First-principles data

Au2In (P6_3/mmc, no. 194) | DFT-PBEsol | D_calc: 15.10 g/cm3 | mean NN distance: 2.783 Å | a-axis lattice constant: 4.766 Å | lattice constant c: 5.690 Å | Au-site bond distance averaged over the first neighbor shell: 3.016 Å
ordered PtGe0.5Si0.5 (P2_1/m, no. 11), +3.38% shear strain between [010] and [001] | SevenNet-l3i5 (machine-learned potential) | strain energy per atom: 1.581 meV per atom | shear stress component: 0.912 GPa
YSc2AlN4 (I4/mmm, no. 139) | PET-MAD-S 1.6 (machine-learned potential) | Hill shear modulus: 139.6 GPa | Hill Young's modulus EH: 335.4 GPa | second-order elastic constant C11: 338.7 GPa | second-order elastic constant C12: 80.64 GPa | second-order elastic constant C13: 105.2 GPa | second-order elastic constant C33: 440.2 GPa
FeCoPtNi (Pmmm, no. 47), -0.75% biaxial strain in the (001) plane | DFT-PBE | density of states N(E) averaged over approximately EF ± 0.2 eV: 0.716 states/eV per atom | ⟨vF⟩: 3.452 10⁵ m/s | degree of spin polarisation around EF: -54.07 % | largest atomic spin magnetic moment: 2.950 μB | strain energy per atom: 1.604 meV per atom | average in-plane stress (tensile positive): -2.336 GPa
CaMg2Bi2 (P-3m1, no. 164), -0.5% uniaxial strain along [1-100] | DFT-PBEsol | a-axis lattice constant: 4.719 Å | lattice constant c: 7.601 Å | D_calc: 5.721 g/cm3 | mean NN distance: 2.981 Å | shortest bond length from Mg to its first coordination sphere: 2.909 Å | longest Mg bond length in the first coordination shell: 2.974 Å; vs measured: unstrained CaMg2Bi2 (Al2CaSi2 type, P-3m1): density 5.8 g/cm³ (direct density measurement); unstrained CaMg2Bi2 (CaAl2Si2 type, trigonal, P-3m1): a = 4.733, c = 7.678 Å (300 K, neutron powder diffraction)
LuScGaN3 (I4mm) | DFT-PBE (remark: doubtful: the gap is so narrow that the bands may be inverted) | conduction-band effective mass: 0.20 mₑ
Cs2RbTaO8 (I-42m, no. 121), +3% biaxial strain in the (001) plane, other dimensions held | DFT (LDA) (remark: doubtful) | hole effective mass (harmonic mean over directions): 5.594 mₑ | strain energy per atom: 9.105 meV per atom
GdGa2AlO6 (Cm, no. 8) | SevenNet-l3i5 (machine-learned potential) | atomic volume: 12 Å³/atom
gamma′-Fe3NiN, -0.75% uniaxial strain along [110] | BLYP | DOS(EF): 0.921 states/eV per atom | degree of spin polarisation around EF: -55.54 % | largest atomic spin magnetic moment: 2.297 μB
K3MoI6 (Fm-3m) | DFT-PBE | atomic volume: 46 Å³/atom
Ga6PNAs3Sb (Cm, no. 8), +0.5% biaxial strain in the (010) plane | MACE-MPA-0 (machine-learned potential) | strain energy per atom: 0.436 meV per atom | average in-plane stress (tensile positive): 0.622 GPa
ordered Sc0.75Al0.25N (R-3m, no. 166), -0.5% uniaxial strain along [11-20] | DFT-PBE | strain energy per atom: 0.329 meV per atom | uniaxial tensile stress (negative in compression): -1.801 GPa
rock salt cadmium telluride | DFT-PBE | density of states N(E) averaged over approximately EF ± 0.2 eV: 0.435 states/eV per atom | ⟨vF⟩: 5.772 10⁵ m/s
PtZnSn2 (P-3m1, no. 164) | PBEsol+SOC | computed E_gap: 0.0 eV
MnCoPdNi (Pmmm, no. 47), -1% biaxial strain in the (100) plane | DFT (LDA) | net spin moment: 1.3 μB/atom
Ga2AlP2As (P3m1, no. 156), on the lattice of In2AlP2As | DFT-PBE | second-order elastic constant C44: 34.12 GPa
cesium hexachlorohafnate (Fm-3m, no. 225) | HSE06@PBE | computed E_gap: 5.8 eV; vs measured: optical gap 5.6 eV (powder, photoluminescence excitation maximum of the intrinsic 375 nm emission)
Sc2LuAlO6 (P-6m2, no. 187), at 3 GPa | LAK | atomic volume: 12 Å³/atom
Ti2CSn MAX phase (P6_3/mmc, no. 194), +1.5% shear strain between [11-20] and [1-100] | MACE-MPA-0 (machine-learned potential) | strain energy per atom: 0.899 meV per atom | shear stress component: 1.278 GPa
wurtzite aluminum arsenide (P6_3mc, no. 186) | RPBE | static dielectric constant κ: 11; vs measured: AlAs (F-43m): static permittivity 10.06 (300 K)
CuAg2Sn (Fm-3m, no. 225) | MS2 | computed E_gap: 0.0 eV
Li2NbAsO6 (R3) | PW91 | computed E_gap: 2.7 eV
ordered InP0.25Sb0.75 (P3m1, no. 156), on the lattice of In4AsSb3 | DFT-PBEsol | computed E_gap: 0.0 eV
SrGeN2 (P4/nmm, no. 129) | DFT-PBE (remark: doubtful) | density of states N(E) averaged over approximately EF ± 0.2 eV: 0.164 states/eV per atom